With PBEsol, we obtain for NbAs (I41md) (remark: doubtful) a shear modulus (Hill average) of 73.14 GPa, a Young's modulus (Hill average) of 193.0 GPa, an elastic constant C11 of 289.7 GPa, an elastic constant C12 of 149.1 GPa, an elastic constant C13 of 132.1 GPa and an elastic constant C33 of 217.7 GPa.

Calculations on HfTi3O8 (Cm, monoclinic) (-2.25% biaxial strain in the (001) plane) with PBE yield an electron effective mass of 1.22 m_e.

With PBE+D3(BJ), we obtain for SnSSe (P-6m2, hexagonal) (on the lattice of WSSe) a bulk modulus of 72 GPa.

Calculations on trigonal tellurium (P3121, trigonal) with r2SCAN+D4 yield a volume of 34.6 Å³/atom. Experimentally, Te (P3121) has a volume of 34.00 Å³/atom (diffraction).

Calculations on YSc2InN4 (I-4m2) (+0.75% biaxial strain in the (001) plane) with r2SCAN yield a strain normal to the (001) plane of -0.502 %.

With MACE-MPA-0 (machine-learned potential), we obtain for CuScSi2O6 (C2/c, monoclinic) a bulk modulus of 39 GPa.

Calculations on SrSnBr4 (P4/nmm) (at 3 GPa) with PBE0@PBE yield a calculated smallest direct gap of 4.219 eV.

With RPBE, we obtain for VHfCN (P4/mmm, tetragonal) (on the lattice of TiHfCN) (remark: doubtful) a largest spin moment on one atom of 1.317 μB.

Calculations on GeSiO4 (I-4, tetragonal) with PBE yield an electron effective mass of 0.56 m_e.

Calculations on NiPt (I41/amd, tetragonal) (on the lattice of NiCu) with PBE yield a resistivity times mean free path, ρλ (mean over directions) of 5.689 10⁻¹⁶ Ω m², a resistivity times mean free path, ρλ (in the basal plane) of 5.334 10⁻¹⁶ Ω m² and a resistivity times mean free path, ρλ (along c) of 6.564 10⁻¹⁶ Ω m².

With PBEsol, we obtain for Au2PbPSb (Amm2, orthorhombic) (+3.6% uniaxial strain along [010], other dimensions held) a mean distance to the nearest neighbour of 2.496 Å, a shortest distance from Sb to its first shell of neighbours of 2.512 Å and a longest distance from Sb to its first shell of neighbours of 2.578 Å.

With PBE0@PBE, we obtain for BaCdAsF (P4/nmm) a calculated smallest direct gap of 2.298 eV.

Calculations on CuPH4 (Cmmm, orthorhombic) (at 4 GPa) with rev-vdW-DF2 yield a lattice constant a of 5.792 Å, a lattice constant b of 5.800 Å, a lattice constant c of 2.768 Å, a density of 3.520 g/cm³, a mean distance to the nearest neighbour of 1.745 Å and a mean distance from the P site to its 6 nearest neighbours of 1.740 Å.

Calculations on cobalt triantimonide skutterudite with PBE yield a shear modulus (Hill average) of 57.96 GPa, a Young's modulus (Hill average) of 141.7 GPa, an elastic constant C11 of 182.3 GPa, an elastic constant C12 of 36.35 GPa, an elastic constant C44 of 49.64 GPa and a Poisson's ratio (Hill average) of 0.222. In the lab, CoSb3 (Im-3) shows a shear modulus of 60 GPa (skutterudite, 298 K, 99% dense), a Young's modulus of 148 GPa (skutterudite, 298 K, 99% dense) and a Poisson's ratio of 0.2 (skutterudite, 298 K, 99% dense).

With PBEsol, we obtain for Cs2LiInCl6 (P4/mmm, tetragonal) (+1.2% uniaxial strain along [110]) a mean transverse strain of -0.374 %.

Calculations on TaReS4 (P-6m2) with r2SCAN yield a density of states within about 0.2 eV of the Fermi level of 0.676 states/eV per atom.